{"compound": "Li₂YScSe₂S₂", "space_group": "P2/m, No. 10", "method": "PBEsol", "direction-averaged optical dielectric constant": 7.233, "zero-frequency electronic refractive index (directional average)": 2.689}
{"compound": "Li4BaSb2", "space_group": "R-3m", "method": "SevenNet-0+D3(BJ) (machine-learned potential)", "incompressibility [GPa]": 34}
{"compound": "Cu2HgSnTe4", "space_group": "I-42m", "system": "+1.5% biaxial strain in the (001) plane", "method": "PBEsol", "V/N [Å³/atom]": 29.8}
{"compound": "RbK₅P₂", "space_group": "P3m1, No. 156", "method": "HSE06", "lowest zone-center optical phonon frequency (negative if imaginary) [cm^-1]": 51.17}
{"compound": "Mg3BN3", "space_group": "P63/mmc", "system": "-3% biaxial strain in the (0001) plane", "method": "HSE06", "calculated energy band gap [eV]": 2.97}
{"compound": "InVO₄ (indium vanadate)", "space_group": "Cmcm, No. 63", "system": "+2.25% shear strain between [010] and [001]", "method": "PET-OMat-S (machine-learned potential)", "strain energy [meV atom⁻¹]": 1.010, "shearing stress [GPa]": 0.983}
{"compound": "ZrTa₂C", "space_group": "Cmmm, No. 65", "method": "HSE06", "remark": "without LO-TO splitting", "ω_max(Γ) [cm^-1]": 759}
{"compound": "Sr₂CdCu", "space_group": "R3m, No. 160", "method": "MACE-MPA-0 (machine-learned potential)", "heat of formation [eV/atom]": -0.14}
{"compound": "SnPtS₂Se₂", "space_group": "P-3m1, No. 164", "system": "+1% biaxial strain in the (0001) plane", "method": "HISS", "calculated minimum vertical band gap [eV]": 1.989}
{"compound": "MgCaTe₂", "space_group": "P4/mmm, No. 123", "method": "PET-OMAD-S (machine-learned potential)", "lowest zone-center optical phonon frequency (negative if imaginary) [cm^-1]": 43.36}
{"compound": "ScTaB₄", "space_group": "Immm, No. 71", "method": "PBEsol", "incompressibility [GPa]": 265}
{"compound": "YScZr", "space_group": "I4mm, No. 107", "method": "SevenNet-l3i5 (machine-learned potential)", "heat of formation [eV/atom]": 0.06}
{"compound": "AuCaBi", "space_group": "F-43m", "method": "HSE06", "D(E) averaged from about 0.2 eV below to about 0.2 eV above E_F [states/eV per atom]": 0.073}
{"compound": "CsVI3", "space_group": "P63/mmc", "method": "PBEsol+SOC", "remark": "not the ground state", "net magnetization [μB per atom]": 0.60}
{"compound": "Ti2TaNbC4", "space_group": "P2/m", "method": "PBEsol", "V/N [Å³/atom]": 10.5}
{"compound": "BSCl", "space_group": "P2₁/m, No. 11", "method": "rev-vdW-DF2", "remark": "without LO-TO splitting", "ω_max(Γ) [cm^-1]": 916}
{"compound": "TaMoZnPt", "space_group": "Pmmm, No. 47", "method": "MS-PBEl", "heat of formation [eV/atom]": -0.28}
{"compound": "Sc₂MgSe₄", "space_group": "R3m, No. 160", "method": "DD-PBE0", "calculated energy band gap [eV]": 1.48, "experimental value": "Sc2MgSe4 (Fd-3m): band gap 2.3 eV (powder, optical absorption)"}
{"compound": "VS₂ (vanadium disulfide)", "space_group": "R3m, No. 160", "system": "-2.4% uniaxial strain along [1-100]", "method": "HSE06+D3(BJ)", "largest single-site spin moment (m_max) [Bohr magnetons]": 1.005, "strain energy [meV atom⁻¹]": 5.546, "uniaxial normal stress (compression negative) [GPa]": -4.569}
{"compound": "Mg₂HfO₄", "space_group": "C2/m, No. 12", "method": "r2SCAN+D3(BJ)", "total (electronic + ionic) dielectric constant": 12.6}
{"compound": "Zr₂InAl", "space_group": "P4/mmm, No. 123", "system": "+0.5% biaxial strain in the (100) plane", "method": "r2SCAN", "lattice parameter c [Å]": 8.749, "D_calc [g/cm^3]": 6.504, "avg. NN distance r_NN [Å]": 2.995, "minimum first-shell distance around Zr [Å]": 2.972, "longest center-to-vertex distance in the Zr coordination polyhedron [Å]": 3.202, "strain perpendicular to the (100) plane [%]": -0.309}
{"compound": "CdZn₃O₄", "space_group": "P-4m2, No. 115", "method": "PET-OMat-S+D3(BJ) (machine-learned potential)", "C44 [GPa]": 41.59, "Poisson's ratio ν_H in the Hill approximation": 0.389, "longitudinal wave speed c_L in a polycrystal [km/s]": 5.273, "transverse wave speed c_T in a polycrystalline solid [km/s]": 2.248, "θ_D from elastic constants [K]": 320.7}
{"compound": "NaNbTe2", "space_group": "P-6m2", "method": "PBEsol+DMFT", "calculated energy band gap [eV]": 0.49}
{"compound": "SnGe₃SeTe₃", "space_group": "Pm, No. 6", "method": "r2SCAN+rVV10", "minimum first-shell distance around Ge [Å]": 2.516, "longest center-to-vertex distance in the Ge coordination polyhedron [Å]": 2.792}
{"compound": "SrTaP₂O₈", "space_group": "C2/m, No. 12", "system": "-2% biaxial strain in the (001) plane", "method": "PET-OMAD-S (machine-learned potential)", "lowest zone-center optical phonon frequency (negative if imaginary) [cm^-1]": -33.11}
{"compound": "InSBr", "space_group": "Pmn21", "method": "rVV10", "V/N [Å³/atom]": 29.5}
{"compound": "RhPt5", "space_group": "P4/mmm", "method": "optB88-vdW", "V/N [Å³/atom]": 15.5}
{"compound": "InAl₃P₂Sb₂", "space_group": "Cmm2, No. 35", "method": "PBEsol", "heat of formation [eV/atom]": -0.24}
{"compound": "TiSnS4", "space_group": "P3m1", "method": "LDA", "directionally averaged hole effective mass (harmonic mean) [mₑ]": 0.205}
{"compound": "InHBr", "space_group": "Immm, No. 71", "method": "LDA", "direction-averaged optical dielectric constant": 5.519, "zero-frequency electronic refractive index (directional average)": 2.349}
{"compound": "Ta3RuV2N6", "space_group": "P-6", "method": "HSE06", "calculated energy band gap [eV]": 0.00}
{"compound": "SrAsH", "space_group": "P2₁/m, No. 11", "system": "+1.6% biaxial strain in the (010) plane", "method": "HSE06", "cell length a [Å]": 4.445, "unit cell dimension b [Å]": 4.736, "lattice parameter c [Å]": 6.577, "D_calc [g/cm^3]": 3.957, "avg. NN distance r_NN [Å]": 1.946, "minimum first-shell distance around Sr [Å]": 2.749}